DFT results

ordered TiGe0.5Si0.5O4 in C2/m
functional: SevenNet-0 (machine-learned potential)
bulk modulus B: 211 GPa

La2FeVO6 in P4/mmm
functional: GGA-PBE
N(E) within ~0.2 eV of E_F: 0.421 states/eV per atom
spin polarization near E_F: 9.09 %
maximum site-projected spin moment: 2.714 μB

VNbN2 in P321
functional: GGA-PBEsol
V/N: 10.2 Å³ per atom

CoVSe4 in Cmmm, pressurized to 5 GPa
functional: LDA
longest Se–X distance (X = first-shell neighbor): 2.376 angstrom
volumetric strain: -4.018 %

ordered Hf0.5Ti0.5Ge in P21/m
functional: SCAN
remark: doubtful: it includes the strain energy of another functional's geometry
formation enthalpy: -0.70 eV/atom

SrNb3O6 in R3m
functional: GGA-PBE
N(E) within ~0.2 eV of E_F: 0.441 states/eV per atom

MgS (magnesium sulphide) in Fm-3m, fixed MgSe cell
functional: PET-OMAD-S (machine-learned potential)
bulk modulus B: 42 GPa
observed: unstrained MgS (Fm-3m): bulk modulus 78.9 GPa

In5Al2N7 in C2, +0.8% (001) biaxial strain
functional: GFN1-xTB (tight binding)
E_strained − E_unstrained: 0.789 meV per atom
mean in-plane normal stress in the tension-positive convention: 0.987 GPa

TiSiC2 in R3m
functional: LDA
computed direct band gap: 1.315 eV

CdZrO3 (cadmium zirconate) in R3c
functional: GGA-PBE
hole effective mass (harmonic mean over directions): 2.340 m0

AgIn in P4/mmm
functional: GGA-PBEsol
V/N: 19.5 Å³ per atom

ordered In0.25Sc0.25Al0.5N in P-42m
functional: SevenNet-0 (machine-learned potential)
c44: 93.36 GPa
polycrystalline Poisson's ratio ν (Hill average): 0.316
longitudinal acoustic velocity (polycrystalline average): 7.743 km s⁻¹
transverse elastic wave velocity in the polycrystal: 4.019 km s⁻¹
Debye characteristic temperature from elastic data: 571.7 K

ordered Cd0.5Zn0.5Te in P-4m2
functional: r2SCAN+D3(BJ)
remark: doubtful: it includes the strain energy of another functional's geometry
formation enthalpy: -0.52 eV/atom

ordered GeS0.125Se0.875 in Cm, +0.8% (001) biaxial strain
functional: HSE06@PBE
computed direct band gap: 1.543 eV

ScHf5 in P-62m, at 1 GPa
functional: GGA-PBE
lattice parameter along the a axis: 5.548 angstrom
c: 5.032 angstrom
ρ_calc: 11.60 g/cm3
average distance from each atom to its closest neighbor: 3.118 angstrom
minimum first-shell distance around Hf: 3.113 angstrom
longest Hf–X distance (X = first-shell neighbor): 3.259 angstrom

spinel cadmium chromium sulfide in Fd-3m, FM
functional: vdW-DF-cx
computed band gap E_g: 0.30 eV
observed: CdCr2S4 (spinel, Fd-3m): optical gap 1.6 eV (300 K, approximate)

MgCuO2 in P3m1
functional: SevenNet-0 (machine-learned potential)
c44: 20.50 GPa

CoSbO4 in I-4m2, +0.8% (100) biaxial strain
functional: GGA-PBEsol
N(E) within ~0.2 eV of E_F: 0.384 states/eV per atom
spin polarization near E_F: -54.48 %
E_strained − E_unstrained: 1.507 meV per atom
mean in-plane normal stress in the tension-positive convention: 2.404 GPa

3R-tungsten disulphide in R3m, -1.5% (0001) biaxial strain
functional: LDA
V/N: 16.5 Å³ per atom
observed: unstrained WS2 (R3m): volume 17.74 Å³/atom (diffraction)

ZnPbSSe in R3m
functional: GGA-PBEsol
remark: without LO-TO splitting
highest Γ-point phonon frequency: 213 1/cm

La2PtTiS6 in Fm-3m
functional: GGA-PBEsol
ρ_calc: 5.772 g/cm3
average distance from each atom to its closest neighbor: 2.533 angstrom
lattice parameter along the a axis: 9.362 angstrom
mean distance between the platinum site and the 6 closest atoms: 2.344 angstrom

B2NP in R3m
functional: GFN1-xTB (tight binding)
remark: without LO-TO splitting
highest Γ-point phonon frequency: 953 1/cm

SnPbGe2Si16 in Pm, +1.5% (001) biaxial strain
functional: PET-OMat-S (machine-learned potential)
E_strained − E_unstrained: 5.143 meV per atom
mean in-plane normal stress in the tension-positive convention: 2.415 GPa

Cs2Ni3P2I2 in Fmm2, pressurized to 0.5 GPa
functional: LDA
V/N: 25.4 Å³ per atom